## LiS2Sc(11-20) surface (P-6m2), 8.7 Å thin film
DFT (r2SCAN) results
ionization energy: 5.3 eV

## β-ClCs(001) surface, 3.4 Å thin film
PBE+D3 results
ionization energy: 5.2 eV
experiment: ClCs (Pm-3m): ionisation energy = 7.71 eV (photoelectric threshold)

## BrCs2I(110) surface (P4/mmm), 15.5 Å thin film
DFT-PBEsol results
ionization energy: 5.1 eV

## Al2As3Ga, slab cut parallel to the (100) plane, approx. thickness: 8 Å, orientation: {110} (parent cubic basis), substitution: Sb for outermost As
revPBE results
ionization energy: 4.6 eV

## pyrite-type CdS2 (Pa-3), (001) surface, 15.7 Å film
SCAN results
ionization energy: 5.2 eV

## theta-Al2O3(100) surface (C2/m), 11.5 Å thin film
PBE+D3(BJ) results
ionization energy: 7.1 eV

## ZrO2 (P42/nmc), (100) surface, 7.2 Å film
TPSS results
ionization energy: 5.8 eV

## 2H-GeSi(10-10) surface, d_slab = 6.8 Å, hydrogen termination
SCAN results
ionization energy: 4.8 eV

## CCaFKO3(11-20) surface (P-6m2), 7.7 Å thin film
r2SCAN+D3(BJ)-ATM results
ionization energy: 6.0 eV

## monoclinic HfO2(001) surface, 7.9 Å thin film
RPBE results
ionization energy: 6.9 eV

## CdHgSSe(11-20) surface (P3m1), 4.2 Å thin film
DFT (LDA) results
ionization energy: 5.9 eV

## BiGe2SbTe5(010) surface (Cm), 9.1 Å thin film
DFT (r2SCAN) results
ionization energy: 4.7 eV

## CsInTe3 (P21/c), (010) surface, 19.9 Å film
DFT (LDA) results
ionization energy: 4.4 eV

## MgSe2Zn(11-20) surface (R3m), 8.1 Å thin film
RPBE results
ionization energy: 6.0 eV

## chalcopyrite LiInSe2 (I-42d), (110) surface, 8.4 Å film
DFT-PBEsol results
ionization energy: 6.0 eV

## MoO6W (Pm), two-dimensional (2D) nanosheet, 1L
DFT-PBE results
remark: doubtful
ionization energy: 8.1 eV

## 2H-SSeW, two-dimensional (2D) nanosheet, 2-layer-thick film
DFT (LDA) results
remark: doubtful
ionization energy: 4.3 eV

## Si3Sn(100) surface (Pmn21), d_slab = 8.1 Å, hydrogen termination
HSE06@PBE results
ionization energy: 5.0 eV

## Sn2Ge2C (Cm), (010) surface, 7.9 Å film
DFT (r2SCAN) results
ionization energy: 4.5 eV

## CuPt-ordered AsIn2Sb(11-20) surface, 6.7 Å thin film
DFT-PBE results
ionization energy: 4.6 eV

## InTe (P-6m2), two-dimensional (2D) nanosheet, 1L
r2SCAN+D3(BJ) results
ionization energy: 5.7 eV

## Ge2SbScSe5 (P3m1), two-dimensional (2D) nanosheet, 1L
rev-vdW-DF2 results
remark: doubtful
ionization energy: 6.3 eV

## MoSeTe (Pmma), sheet, 2 layers
DFT (LDA) results
ionization energy: 5.1 eV

## wurtzite TeZn(11-20) surface, 6.4 Å thin film
DFT-PBEsol results
ionization energy: 5.5 eV
experiment: TeZn (phase not stated): ionisation energy = 5.76 eV (photothreshold)

## BeSSe2Zn2(11-20) surface (P3m1), 7.6 Å thin film
DFT-PBEsol results
ionization energy: 5.9 eV

## O3Sc2(0001) surface (R-3c), 4.7 Å thin film
DFT-PBEsol results
ionization energy: 4.0 eV

## MoTe4W (Cm), two-dimensional (2D) nanosheet, 1L
DFT (LDA) results
ionization energy: 5.0 eV

## tungstenite (S2W) (P63/mmc), two-dimensional (2D) nanosheet, 1L
DFT (LDA) results
ionization energy: 5.9 eV
experiment: S2W (R3m): ionisation energy = 5.74 eV (film, 1 layer)

## BaS2Sn(010) surface (P21/c), 6.0 Å thin film
DFT (r2SCAN) results
ionization energy: 4.0 eV

## MgTe3Zn2(11-20) surface (P3m1), 4.4 Å thin film
HSE06@PBE results
ionization energy: 6.0 eV

## S4SnZr (C2/m), two-dimensional (2D) nanosheet, 2-layer-thick film
LAK results
ionization energy: 7.0 eV

## orthorhombic tridymite (O2Si) (C2221), (110) face, 4.4 Å thin film
PBE0@PBE results
ionization energy: 10.1 eV
experiment: O2Si (amorphous): ionisation energy = 9.4 eV